We ran r2SCAN on YCo<sub>2</sub>Ge<sub>2</sub> (I4/mmm) and found that its volume is 15.8 A^3/atom.
Experiment gives Cu3PS4 (Pmn21) a volume of 17.52 Å³/atom (diffraction). When enargite-type copper thiophosphate is calculated with HSE06+D3, the volume is 16.8 A^3/atom.
When Be<sub>5</sub>Te<sub>3</sub>Se<sub>2</sub> (I-4m2) is calculated with r2SCAN+rVV10, the volume is 20.3 A^3/atom.
We ran r2SCAN+U on VW<sub>4</sub>O<sub>12</sub> (Fmm2) and found that its volume is 12.3 A^3/atom.
When Rb2AgCrCl6 (Fm-3m) is calculated with r2SCAN, the volume is 25.8 A^3/atom.
We ran r2SCAN on Hf<sub>4</sub>Zn<sub>2</sub>O (C2/m) and found that its volume is 16.7 A^3/atom.
We ran vdW-DF3-opt2 on Cs<sub>2</sub>AgCd (R3m) and found that its volume is 51.1 A^3/atom.
When Ag3In2GaSe6 (C2) is calculated with HSE06, the volume is 27.2 A^3/atom.
We ran r2SCAN on Ba<sub>2</sub>Te<sub>3</sub> (I4<sub>1</sub>md) and found that its volume is 39.4 A^3/atom.
We ran r2SCAN+rVV10 on HgBiSb (R3m) and found that its volume is 32.4 A^3/atom.
When AgBiO3 (R-3) is measured, the volume is 14.81 Å³/atom (diffraction). We ran r2SCAN on ilmenite silver bismuthate and found that its volume is 14.7 A^3/atom.
We ran r2SCAN on Y2NiB10 (Pbam) and found that its volume is 9.8 A^3/atom.